Calculations on monoclinic cesium cadmium zinc germanide Cs₄CdZnGe₂ (C2/m, no. 12) ((001) in-plane biaxial strain of +1.5%) with r2SCAN yield a volume per atom of 41 Å^3/atom.

With LDA, we obtain for orthorhombic cadmium strontium platinum oxide CdSr₂PtO₅ (Immm, no. 71) a volume per atom of 14 Å^3/atom.

With HSE06, we obtain for NbCoNi (Cmcm) a volume per atom of 13 Å^3/atom.

With SevenNet-l3i5 (machine-learned potential), we obtain for RbSO4F (P-1) a volume per atom of 17 Å^3/atom.

With r2SCAN+rVV10, we obtain for p-chloranil (C₆Cl₄O₂) a volume per atom of 16 Å^3/atom. Experimentally, it has a volume of 17.01 Å³/atom (100 K, diffraction).

Calculations on cubic potassium silver hafnium telluride KAg₃HfTe₄ (P4̄3m, no. 215) with AM05 yield a volume per atom of 35 Å^3/atom.

With r2SCAN+rVV10, we obtain for trigonal AlGa₅N₅As (P3m1, no. 156) (at 6 gigapascals) a volume per atom of 12 Å^3/atom.

Calculations on NbCrP (P-62m) with PBEsol yield a volume per atom of 13 Å^3/atom.